When Ag2ZnGeS4 (phase not stated) is measured, the formation enthalpy is -448.9 kJ/mol, or -0.5816 eV/atom (298.15 K, from equilibrium with GeS, Ge and ZnS, extrapolated from about 500 K, EMF of galvanic cells). Within PBEsol, kesterite-type Ag2ZnGeS4 is found to have a formation energy per atom of -0.40 eV per atom.
Within PBE+D3(BJ), HfSSe (P3m1) is found to have a formation energy per atom of -1.51 eV per atom.
Within PET-OMat-S (machine-learned potential), trigonal RuCoPtSi6 (P-3m1) (P-3m1 order with 0% unlike pairs) is found to have a formation energy per atom of -0.39 eV per atom.
Within PBE+U, monoclinic Na3BiNi2O6 (C2/m) is found to have a formation energy per atom of -1.60 eV per atom.
trigonal InBSb2 (P3m1) was studied in PBEsol, where its formation energy per atom equals 0.45 eV per atom.
In the lab, Cu2GeSe3 (Cc) shows a formation enthalpy of -170 kJ/mol (at 298 K, by electromotive force measurements). Within SCAN, Cu2GeSe3 (Cm) (remark: doubtful: it includes the strain energy of another functional's geometry) is found to have a formation energy per atom of -0.20 eV per atom.
Within PET-OMat-S (machine-learned potential), orthorhombic In3AlP3Sb (Amm2) is found to have a formation energy per atom of -0.01 eV per atom.
LaPt2GeSi (Pmm2) was studied in LDA (remark: doubtful: it includes the strain energy of another functional's geometry), where its formation energy per atom equals -1.06 eV per atom.
Within PBE, hexagonal TaWMoP3 (P-6m2) (remark: doubtful: it includes the strain energy of another functional's geometry) is found to have a formation energy per atom of -0.66 eV per atom.
Within WC, trigonal Hf8Mo4CN3 (P-3m1) (remark: doubtful: it includes the strain energy of another functional's geometry) is found to have a formation energy per atom of -0.77 eV per atom.
Zr5Al2C3 (R-3m) was studied in PBEsol, where its formation energy per atom equals -0.77 eV per atom.
Within PBE, rhombohedral trimanganese tellurate (Mn3TeO6) (R-3) (remark: not the ground state) is found to have a formation energy per atom of -1.29 eV per atom.
monoclinic SnGeSi2O8 (P2/m) was studied in PBEsol, where its formation energy per atom equals -2.16 eV per atom.
hexagonal ThIrIn (P-62m) was studied in r2SCAN, where its formation energy per atom equals -0.87 eV per atom.
Within PBEsol, Ba2CaWO6 (I4/m) is found to have a formation energy per atom of -2.93 eV per atom.
hexagonal VMoTe4 (P-6m2) was studied in PBEsol (remark: doubtful: it includes the strain energy of another functional's geometry), where its formation energy per atom equals -0.31 eV per atom.
Within MACE-MPA-0 (machine-learned potential), rhombohedral RuNiAl4 (R-3m) is found to have a formation energy per atom of -0.40 eV per atom.
tetragonal SnGeO4 (I-4m2) was studied in MS2, where its formation energy per atom equals -1.75 eV per atom.
rhombohedral GaAlAsSb (R3m) was studied in PET-OMat-S (machine-learned potential), where its formation energy per atom equals -0.22 eV per atom.
Measurements on GeSe (Pnma) find a formation enthalpy of -50.3 kJ/mol (298.15 K). Within r2SCAN, rock-salt GeSe (Fm-3m) is found to have a formation energy per atom of -0.14 eV per atom.
Within PET-OMat-S (machine-learned potential), monoclinic AlScInN3 (C2/m) (C2 order with 57% unlike pairs) is found to have a formation energy per atom of -0.87 eV per atom.
monoclinic TaWNbAsP2 (Cm) was studied in MACE-MPA-0 (machine-learned potential), where its formation energy per atom equals -0.61 eV per atom.
orthorhombic ScAlN2 (Pmmn) was studied in RPBE, where its formation energy per atom equals -1.30 eV per atom.
Within optB88-vdW, Re2Se3Te (P-3m1) is found to have a formation energy per atom of 0.06 eV per atom.
orthorhombic MgZnSiO4 (Imma) was studied in PBE+D3(BJ) (remark: doubtful: it includes the strain energy of another functional's geometry), where its formation energy per atom equals -2.42 eV per atom.
trigonal Ta2NbMoC2 (P3m1) was studied in r2SCAN, where its formation energy per atom equals -0.56 eV per atom.
Within PET-OMAD-S (machine-learned potential), HfTiN2 (P-6m2) is found to have a formation energy per atom of -1.86 eV per atom.
trigonal Al4TeSe2S (P3m1) was studied in PBE+D3(BJ), where its formation energy per atom equals -0.59 eV per atom.
Fe4CoNi2 (R-3m) was studied in PBE, where its formation energy per atom equals 0.02 eV per atom.
rhombohedral HfZr4O10 (R-3m) was studied in MACE-MPA-0 (machine-learned potential), where its formation energy per atom equals -3.49 eV per atom.
In the lab, ZnF2 (P42/mnm) shows a formation enthalpy of -736.4 kJ/mol (298 K). cubic zinc(II) fluoride (ZnF2) (Fm-3m) was studied in PBE, where its formation energy per atom equals -2.16 eV per atom.
Within PET-OMat-S (machine-learned potential), monoclinic ZrTi3Si4 (Pm) is found to have a formation energy per atom of -0.79 eV per atom.